chalcopyrite CuGaSe2 (I-42d) by optB88-vdW => unit-cell edge length a 5.677 Å, lattice parameter c 11.255 Å [experiment: a = 5.618, c = 11.01 Å (chalcopyrite, 298 K)]
Ba3ZnSb2O9 (P63/mmc) by r²SCANh => unit-cell edge length a 5.852 Å, lattice parameter c 14.450 Å [experiment: a = 5.857 Å (6-layer polytype, 295 K, powder X-ray diffraction)]
gamma-trisilicon tetranitride by optB88-vdW => unit-cell edge length a 7.788 Å [experiment: a = 7.738 Å (γ, spinel)]
Sr$_{3}$Cu$_{2}$Sc$_{2}$O$_{5}$S$_{2}$ (I4/mmm, no. 139) by LAK => unit-cell edge length a 4.098 Å, lattice parameter c 26.357 Å [experiment: a = 4.07, c = 26.02 Å (powder X-ray diffraction)]
Cs2SnP2Se6 (P21/c) by DFT (r2SCAN) => unit-cell edge length a 10.240 Å, length of lattice vector b 13.059 Å, lattice parameter c 11.441 Å, lattice angle β 94.37 deg
orthorhombic lanthanum iron oxide by PBE0 => unit-cell edge length a 5.582 Å, length of lattice vector b 7.843 Å, lattice parameter c 5.534 Å [experiment: a = 3.931 Å (perovskite, pseudo-cubic cell parameter, on the paper's own axes)]
columbite calcium metaniobate by revPBE+D3 => unit-cell edge length a 14.997 Å, length of lattice vector b 5.793 Å, lattice parameter c 5.223 Å [experiment: a = 14.981, b = 5.749, c = 5.224 Å (powder, X-ray diffraction, on the paper's own axes)]
LuAg$_{2}$ (I4/mmm, no. 139) by hybrid DFT (HSE06) => unit-cell edge length a 3.673 Å, lattice parameter c 9.195 Å [experiment: a = 3.628, c = 9.113 Å (MoSi2 type)]
Ta$_{4}$AlC$_{3}$ MAX phase by BEEF-vdW => unit-cell edge length a 3.135 Å, lattice parameter c 24.262 Å [experiment: a = 3.112, c = 24.111 Å (293 K, diffraction)]
MgIn2S4 (Imma) by DFT-LDA => unit-cell edge length a 7.557 Å, length of lattice vector b 7.476 Å, lattice parameter c 10.579 Å
Mn2Mo3O8 (P63mc) by DFT (PBEsol) => unit-cell edge length a 5.757 Å, lattice parameter c 10.078 Å [experiment: a = 5.799, c = 10.268 Å (diffraction)]
Gd(NO$_{3}$)(OH)$_{2}$ (P2$_{1}$, no. 4) by PBE0 => unit-cell edge length a 6.406 Å, length of lattice vector b 3.736 Å, lattice parameter c 7.809 Å, lattice angle β 95.94 deg
BaEr2ZnO5 (Pnma) by DFT (PBE) => unit-cell edge length a 12.321 Å, length of lattice vector b 5.707 Å, lattice parameter c 7.081 Å [experiment: a = 7.045, b = 12.298, c = 5.694 Å (orthorhombic green phase (BaY2CuO5 type), (Pbnm setting, x-ray powder Rietveld refinement, on the paper's own axes)]
Cs$_{3}$Nb$_{2}$AsSe$_{11}$ (Cc, no. 9) by B3LYP => unit-cell edge length a 16.019 Å, length of lattice vector b 14.845 Å, lattice parameter c 10.716 Å, lattice angle β 96.62 deg
Cs (Fm-3m) by HSEsol => unit-cell edge length a 7.716 Å
epsilon-iron monosilicide (P2$_{1}$3, no. 198) by BLYP => unit-cell edge length a 4.520 Å [experiment: a = 4.49 Å (B20, powder, mechanically alloyed, formed alongside B2 Fe(Al,Si))]
AlB2-type hafnium diboride (P6/mmm, no. 191) by optB88-vdW => unit-cell edge length a 3.140 Å, lattice parameter c 3.507 Å [experiment: a = 3.141 Å (hexagonal)]
LiSrBO$_{3}$ (P2$_{1}$/c, no. 14) by HSE06+D3 => unit-cell edge length a 6.327 Å, length of lattice vector b 6.675 Å, lattice parameter c 7.515 Å, lattice angle β 121.78 deg [experiment: a = 6.476, b = 6.684 Å (diffraction, on the paper's own axes)]
monoclinic boron trisulfide by DFT-LDA => unit-cell edge length a 3.834 Å, length of lattice vector b 10.573 Å, lattice parameter c 18.303 Å, lattice angle β 98.70 deg
tetragonal lithium yttrium tetrafluoride by r²SCANh => unit-cell edge length a 5.148 Å, lattice parameter c 10.710 Å [experiment: a = 5.175, c = 10.74 Å (scheelite type)]
KV$_{4}$O$_{10}$ (Cmcm, no. 63) by r²SCAN0 => unit-cell edge length a 3.606 Å, length of lattice vector b 11.507 Å, lattice parameter c 18.817 Å [experiment: a = 3.678, b = 11.612, c = 18.633 Å (diffraction, on the paper's own axes)]
BaLa$_{2}$ZnO$_{5}$ (I4/mcm, no. 140) by DFT (PBE) => unit-cell edge length a 6.940 Å, lattice parameter c 11.697 Å [experiment: a = 6.909, c = 11.591 Å (diffraction)]
monticellite (CaMgSiO4) (Pnma) by optB88-vdW => unit-cell edge length a 11.099 Å, length of lattice vector b 6.386 Å, lattice parameter c 4.847 Å [experiment: a = 11.11, b = 6.389, c = 4.828 Å (diffraction, on the paper's own axes)]
B1 calcium monosulfide by HSEsol => unit-cell edge length a 5.646 Å [experiment: a = 5.695 Å (powder, 298 K)]
NbBr$_{5}$ (niobium(V) bromide) (P$\bar{1}$, no. 2) by B3LYP (remark: it relaxed far from the starting structure) => unit-cell edge length a 11.124 Å, length of lattice vector b 11.681 Å, lattice parameter c 14.066 Å, unit cell angle ∠(b, c) 113.88 deg, lattice angle β 89.30 deg, γ 116.68 deg
perovskite KZnF3 (Pm-3m) by revTPSS => unit-cell edge length a 4.085 Å [experiment: a = 4.06 Å (perovskite, cubic perovskite cell)]
Fe2TiO4 (Imma) by DFT (PBEsol) => unit-cell edge length a 5.757 Å, length of lattice vector b 5.967 Å, lattice parameter c 8.416 Å
KCu$_{4}$AsS$_{4}$ (P2$_{1}$, no. 4) by DFT (r2SCAN) => unit-cell edge length a 6.496 Å, length of lattice vector b 6.381 Å, lattice parameter c 9.568 Å, lattice angle β 102.98 deg
alpha-beryllium dihydride (Ibam, no. 72) by HSEsol => unit-cell edge length a 4.016 Å, length of lattice vector b 8.790 Å, lattice parameter c 7.550 Å [experiment: a = 4.16, b = 9.082, c = 7.707 Å (diffraction, on the paper's own axes)]
TaNi$_{3}$ (P2$_{1}$/m, no. 11) by DFT (PBE) => unit-cell edge length a 4.546 Å, length of lattice vector b 5.127 Å, lattice parameter c 8.654 Å, lattice angle β 100.82 deg [experiment: a = 4.532, b = 5.125, c = 8.632 Å (quoted cell, on the paper's own axes)]
β1-trinickel silicide by PBE0 => unit-cell edge length a 3.459 Å [experiment: a = 3.5 Å (L1_2)]
rock-salt barium monosulfide (Fm$\bar{3}$m, no. 225) by r²SCAN+rVV10 => unit-cell edge length a 6.392 Å [experiment: a = 6.36 Å (NaCl type (B1))]